| Crystal | Space group | Case | Functional | Volume [Å³/atom] | measured |
|---|---|---|---|---|---|
| MoAg | Cmmm | under uniaxial strain of +1.2% in the [100] direction | PBEsol | 16 | - |
| rock-salt ZrC | - | at p = 20 GPa | PET-MAD-S 1.6 (machine-learned potential) | 12 | ZrC (Fm-3m) at ambient pressure: volume = 12.98 Å³/atom (298 K, diffraction) |
| Ge<sub>8</sub>Se<sub>3</sub>Te<sub>5</sub> | Cm | under biaxial strain of +3% in the (001) plane | PET-OMAD-S (machine-learned potential) | 25 | - |
| MgY2NiCu | Cmmm | - | optB86b-vdW | 21 | - |
| AgInOS | P3m1 | - | PBE | 20 | - |
| VMoN<sub>2</sub> | P-3m1 | ordered P-3m1 structure with 12% unlike-atom pairs | PBE | 9 | - |
| Pb<sub>3</sub>Se<sub>2</sub>Te | C2/c | - | PET-OMat-S (machine-learned potential) | 32 | - |
| HfPtSi | F-43m | - | r2SCAN | 19 | HfPtSi (Pnma): volume = 15.91 Å³/atom (diffraction) |
| Pb<sub>3</sub>Si<sub>5</sub>C<sub>4</sub> | P3m1 | at p = 8 GPa | PBEsol | 16 | - |
| La2AgInSb4 | P-4m2 | at 6 GPa | PBE | 26 | - |
| Ba<sub>3</sub>SrTa<sub>2</sub>O<sub>9</sub> | P-3m1 | under biaxial strain of -1.5% in the (0001) plane | LDA | 15 | unstrained Ba3SrTa2O9 (P63/mmc): volume = 16.34 Å³/atom (diffraction) |
| CaCd<sub>2</sub>ZnO<sub>4</sub> | Pm | ordered Pm structure with 62% unlike-atom pairs | PBE | 16 | - |
| GeSiO<sub>4</sub> | P2<sub>1</sub> | at p = 4 GPa | PBEsol | 14 | - |
| Pb3In2O5F2 | I4/mmm | - | PBE | 17 | - |
| GaIn5N6 | P3m1 | +1.5% biaxial strain in the (11-20) plane | PET-MAD-S 1.6 (machine-learned potential) | 15 | - |
| rutile NbO<sub>2</sub> | - | at p = 4 GPa | SevenNet-l3i5 (machine-learned potential) | 12 | NbO2 (I41/a) at ambient pressure: volume = 11.72 Å³/atom (diffraction) |